Simulation summary

[rev-vdW-DF2] ordered Mg0.5Cd0.5I2 (P2/m): mean atomic volume = 35.3 Å³/atom
[PET-OMat-S (machine-learned potential)] CaMg2S3 (Immm): mean atomic volume = 19.7 Å³/atom
[DFT (r2SCAN)] Mg8S3O2SeTe2 (Pmm2): mean atomic volume = 22.0 Å³/atom
[PET-OMAD-S (machine-learned potential)] ordered Ga2SiTe0.5Se0.5 (I-4): mean atomic volume = 24.1 Å³/atom
[PET-OMat-S (machine-learned potential)] La3Ni4Ga2 (C2/m): mean atomic volume = 19.8 Å³/atom; vs observed: volume = 19.89 Å³/atom (diffraction)
[r2SCAN+D3(BJ)] RhClI2 (C2/m): mean atomic volume = 29.8 Å³/atom
[PET-MAD-S 1.6 (machine-learned potential)] HgZn2SSe2 (Cm): mean atomic volume = 23.6 Å³/atom
[EAM (force field)] Fe6PdNi5 (Cmmm): mean atomic volume = 11.7 Å³/atom
[SCAN] CuAuAl2Se4 (I-4): mean atomic volume = 22.7 Å³/atom
[DFT (r2SCAN)] Al2SiSe (I-42d): mean atomic volume = 23.4 Å³/atom
[DFT (r2SCAN)] K2MnGeF6 (R-3): mean atomic volume = 15.5 Å³/atom
[r2SCAN+D3(BJ)] L12 TaRh3 (Pm-3m): mean atomic volume = 14.2 Å³/atom; vs observed: volume = 14.38 Å³/atom (diffraction)
[rigid-ion Morse (force field)] GeSnO4 (I41md): mean atomic volume = 10.7 Å³/atom
[PET-OMAD-S (machine-learned potential)] HgGeS (Pmn2_1): mean atomic volume = 22.5 Å³/atom
[PET-MAD-S 1.6 (machine-learned potential)] V3W3N4 (P4mm): mean atomic volume = 10.4 Å³/atom
[PET-OMAD-S (machine-learned potential)] Ba5Ca (P-62m): mean atomic volume = 54.9 Å³/atom
[GFN1-xTB (tight binding)] ordered Ga0.5Al0.5As0.75Sb0.25 (Cmm2): mean atomic volume = 23.9 Å³/atom
[PET-OMat-S (machine-learned potential)] Ba4Bi2S (I4/mmm): mean atomic volume = 45.9 Å³/atom
[DFT (PBEsol)] SrYF5 (C2/m): mean atomic volume = 19.5 Å³/atom
[DFT (PBEsol)] Ba2ZnSn (Fm-3m): mean atomic volume = 34.8 Å³/atom
[DFT-LDA] RbNa2ReO4 (I-4): mean atomic volume = 15.7 Å³/atom
[DFT (PBEsol)] V4WRu (Cmmm): mean atomic volume = 13.3 Å³/atom
[MACE-MPA-0 (machine-learned potential)] Co2Ni3Cu (P-3m1): mean atomic volume = 11.1 Å³/atom
[SevenNet-0 (machine-learned potential)] Pd3AgCu2Au2In4 (P3m1): mean atomic volume = 17.5 Å³/atom
[hybrid DFT (HSE06)] Sn2CdTe3 (Fmmm): mean atomic volume = 30.7 Å³/atom
[DFT (r2SCAN)] cotunnite-type MnF2 (remark: not the ground state): mean atomic volume = 10.7 Å³/atom; vs observed: MnF2 (P42/mnm): volume = 13.10 Å³/atom (diffraction)
[PET-OMat-S (machine-learned potential)] Na2MgCl2Br2 (Cmmm): mean atomic volume = 26.9 Å³/atom
[DFT (PBEsol)] Ba2AlBiO6 (Fm-3m): mean atomic volume = 13.3 Å³/atom
[PET-MAD-S 1.6+D3(BJ) (machine-learned potential)] InGa3BP5 (R3m): mean atomic volume = 19.2 Å³/atom
[DFT (r2SCAN)] WO3 (P6_322): mean atomic volume = 11.9 Å³/atom; vs observed: WO3 (P21/c): volume = 13.24 Å³/atom (diffraction)
[DFT (r2SCAN)] Na2Li2V4SeS7 (Cm): mean atomic volume = 15.7 Å³/atom
[DFT (PBEsol)] ordered CdTe0.5Se0.5 (Pmc2_1): mean atomic volume = 31.1 Å³/atom